{"compound": "Ba₂SrPbPt₂O₆", "space_group": "Cm, #8", "system": "+1.6% biaxial strain in the (010) plane, other dimensions held", "method": "HSE06", "computed minimum direct band gap [eV]": 2.153, "energy difference ΔE with respect to the unstrained lattice [meV atom⁻¹]": 5.026, "mean in-plane stress σ∥ (positive = tensile) [GPa]": 2.875}
{"compound": "quartz (silica)", "space_group": "P3₂21, #154", "method": "PBEsol0", "computed minimum direct band gap [eV]": 8.754, "lab value": "SiO2 (P42/mnm): optical gap = 8.75 eV (single crystal, 290 K, optical absorption threshold)"}
{"compound": "Al₅C₃N", "space_group": "P6₃mc, #186", "system": "+0.5% uniaxial strain along [11-20]", "method": "LDA", "computed minimum direct band gap [eV]": 1.514}
{"compound": "AlSb (aluminum antimonide)", "space_group": "P4₂/mnm, #136", "method": "GW (G₀W₀@HSE06)", "computed minimum direct band gap [eV]": 1.768, "lab value": "AlSb (F-43m): smallest direct gap = 2.22 eV (single crystal, 300 K, p-type, electroreflectance)"}
{"compound": "ordered Sn₀.₁₂₅Si₀.₈₇₅", "space_group": "I-42m, #121", "system": "on the lattice of GeSi7", "method": "r2SCAN", "computed minimum direct band gap [eV]": 0.724}
{"compound": "CuAu-I ordered In₀.₅Ga₀.₅As", "space_group": "P-4m2, #115", "system": "+1% uniaxial strain along [001]", "method": "SCAN+rVV10", "remark": "doubtful: the gap is so narrow that the bands may be crossed or inverted", "computed minimum direct band gap [eV]": 0.084, "lab value": "In0.5Ga0.5As (alloy, F-43m): band gap = 0.72 eV (polycrystal, 300 K, direct, n = 5e16 to 2.5e18 cm-3, photoconductivity)"}
{"compound": "La2SSeH2", "space_group": "P-3m1", "method": "r2SCAN", "computed minimum direct band gap [eV]": 2.596}
{"compound": "SrCaNI", "space_group": "R3m, #160", "method": "HSE06", "computed minimum direct band gap [eV]": 3.177}
{"compound": "LaTaO4", "space_group": "I41/a", "system": "+3.6% biaxial strain in the (001) plane, other dimensions held", "method": "r²SCANh+SOC", "computed minimum direct band gap [eV]": 6.141, "energy difference ΔE with respect to the unstrained lattice [meV atom⁻¹]": 32.91, "mean in-plane stress σ∥ (positive = tensile) [GPa]": 9.363}
{"compound": "CaB₂TiO₆", "space_group": "R-3c, #167", "method": "r2SCAN", "computed minimum direct band gap [eV]": 3.631}
{"compound": "In₂Al₂NP₃", "space_group": "Pmm2, #25", "method": "HISS", "computed minimum direct band gap [eV]": 1.281}
{"compound": "HgGaCl", "space_group": "P3m1, #156", "method": "rev-vdW-DF2", "computed minimum direct band gap [eV]": 1.784}